With PBEsol+DMFT, we obtain for the manganese boride Mn2B [No. 140] (at 8 GPa) a largest long-lived d-shell local moment in the paramagnetic state of 0.302 μB, a maximum instantaneous local moment of a d shell of 1.956 μB and a quasiparticle mass renormalisation of 1.433. Calculations on the calcium copper carbide CaCu2C2 [No. 70] with MACE-MPA-0 (machine-learned potential) yield a lowest zone-center optical phonon frequency (negative if imaginary) of 62.84 cm^-1. Calculations on cubic CaGeO3 perovskite with TM yield a calculated energy gap of 1.04 eV. With r²SCAN, we obtain for Sn5GeSi3C3 [No. 8] a lowest zone-center optical phonon frequency (negative if imaginary) of 73.35 cm^-1. With SevenNet-0 (machine-learned potential), we obtain for Al4BAs5 [No. 160] a compression modulus of 69 GPa. In experiments on Ba2V3O9 (P21), the volume is 14.70 Å³/atom (diffraction). Calculations on Ba2V3O9 [P21] with r²SCAN+D3(BJ)-ATM yield a V/N of 14.7 Å^3/atom. With HSE, we obtain for PbMg3TeSSe2 [No. 8] a calculated smallest direct gap of 2.932 eV. Calculations on Cu2CdSnSSe3 [No. 8] ([010] axis strained uniaxially by +1%) with DFT-LDA yield a strain energy of 0.465 meV atom⁻¹ and a uniaxial stress (+ tensile, − compressive) of 0.739 GPa. Experiment gives GeS2 (I-42d) a volume of 22.88 Å³/atom (diffraction). With r²SCAN, we obtain for GeS2 [No. 122] a V/N of 24.2 Å^3/atom. With HSE, we obtain for Cu2GaAlSe2S2 [No. 1] a V/N of 20.4 Å^3/atom. Calculations on TiF [R-3m] (+1% biaxial strain in the (0001) plane) with vdW-DF2 (remark: doubtful: the average over energy may be far from the value at the Fermi level itself, and can even change the other way) yield a near-Fermi-level density of states (DOS, window half-width ≈ 0.2 eV) of 0.385 states/eV per atom and an avg. Fermi velocity vF of 1.287 10⁵ m/s. Calculations on Rb2K3AuO2Te [Pmm2] with GGA-PBEsol yield a compression modulus of 24 GPa.